DFT results

Task: estimate the r²SCAN result for Mg2PbHg2Te5 (space group R3m).
Answer: mass density 5.824 g/cm^3, average nearest-neighbor distance ⟨dNN⟩ 2.848 Å, lattice constant a 4.632 Å, c 59.62 Å and Hg-site bond length averaged over the 4 nearest neighbours 2.850 Å

Q: What does SevenNet-0 (machine-learned potential) give for rhombohedral Ti₄Cr₃C₂N₅ (space group R3m)?
A: The lowest zone-centre optic mode frequency (negative when imaginary) is -92.10 cm-1.

Task: estimate the HSE06+BSE result for tetragonal LaAlTa₂O₈ (space group I-4) (remark: doubtful).
Answer: EB of the lowest-lying direct exciton 0.687 eV, energy of the lowest optically active exciton 4.166 eV and real part of the complex refractive index at 589 nm with excitonic effects 2.196

Task: estimate the HSE06 result for monoclinic KBi₂NbSe₆ (space group C2/m).
Answer: calculated energy gap 0.63 eV

Q: What does SevenNet-l3i5 (machine-learned potential) give for RuPd3Ge4 (space group Pm) (remark: without LO-TO splitting)?
A: The top zone-centre optical mode is 218 cm-1.

Q: What does SevenNet-l3i5 (machine-learned potential) give for monoclinic Ni₃Si₄ (space group C2/m) ((010) plane strained biaxially by +1.2%)?
A: The average volume per atom is 12.7 Å^3/atom.

Q: What does LDA give for trigonal HfMoSi₂C₄ (space group P3m1) (remark: doubtful: it includes the strain energy of another functional's geometry)?
A: The ΔEf is 0.19 eV per atom.

Task: estimate the optB86b-vdW result for triclinic CdSnGePAs (space group P1).
Answer: average volume per atom 24.4 Å^3/atom

Q: What does revTPSS give for monoclinic LaCN₂Cl (space group P2₁/m)?
A: The average volume per atom is 15.9 Å^3/atom.
Measurements on it find a volume of 15.92 Å³/atom (diffraction).

Q: What does r²SCAN give for rhombohedral AgNi₂IO₆ (space group R3) (remark: not the ground state)?
A: The average electron effective mass is 0.36 mₑ.

Task: estimate the r²SCAN result for tetragonal CrVAl (space group I4mm).
Answer: density of states N(E) averaged over approximately EF ± 0.2 eV 0.629 states/eV per atom and Fermi velocity averaged over the Fermi surface 2.752 10⁵ m/s

Task: estimate the PBEsol result for WCo2Al3 (space group P4/mmm).
Answer: calculated energy gap 0.00 eV

Q: What does PBEsol give for hexagonal Y₃PdNiCuGa₃ (space group P-6) (constrained to the Y₃PdNiCuAl₃ lattice)?
A: The bulk modulus is 90 GPa.

Task: estimate the rVV10 result for trigonal ordered WPtSe₂.₅Te₁.₅ (space group P3m1).
Answer: ΔEf -0.11 eV per atom

Q: What does PBEsol give for orthorhombic TiNb₅Ga₂C₂ (space group Amm2)?
A: The ΔEf is -0.60 eV per atom.

Task: estimate the WC result for tetragonal TiFe₂In (space group P4/mmm) (uudd state) (remark: doubtful: it includes the strain energy of another functional's geometry).
Answer: total energy with respect to the ferromagnetically initialised state 7.466 meV per Fe atom

Q: What does r²SCAN give for tetragonal FeGaO₄ (space group I4₁md) ((001) plane strained biaxially by +0.8%)?
A: The average volume per atom is 9.6 Å^3/atom.

Q: What does r2SCAN+D3(BJ)-ATM give for orthorhombic L-cysteine (C₃H₇NO₂S)?
A: The average volume per atom is 9.3 Å^3/atom.
In experiments on it, the volume is 9.40 Å³/atom (30 K, diffraction).

Task: estimate the HSE06 result for FePd3Ag (space group Cmcm).
Answer: average volume per atom 15.4 Å^3/atom

Task: estimate the MACE-MPA-0+D3(BJ) (machine-learned potential) result for CdGePSb (space group P1) (P1 order with 58% unlike pairs).
Answer: transverse sound velocity vt of the polycrystalline aggregate 1.581 km/s and θD^el 179.1 K

Task: estimate the r²SCAN result for cubic KNbO₃ (at 8 GPa).
Answer: average volume per atom 12.3 Å^3/atom
In the lab, KNbO3 (P4mm) at ambient pressure shows a volume of 12.98 Å³/atom (diffraction).

Task: estimate the HSE06 result for trigonal Sc₃As₂Se (space group P-3m1) (constrained to the Sc₃As₂S lattice).
Answer: density of states N(E) averaged over approximately EF ± 0.2 eV 0.219 states/eV per atom

Q: What does HSE06 give for orthorhombic Sc₄SnSe₃ (space group Cmmm) ((010) plane strained biaxially by -0.75%)?
A: The density of states N(E) averaged over approximately EF ± 0.2 eV is 0.303 states/eV per atom, the E_strain is 1.533 meV per atom and the average in-plane stress (tensile positive) is -1.604 GPa.

Task: estimate the HSE06 result for monoclinic ordered PbS₀.₂Se₀.₈ (space group C2/m).
Answer: minimum distance from S to its nearest neighbors 3.012 Å and maximum distance from S to its first-shell neighbors 3.018 Å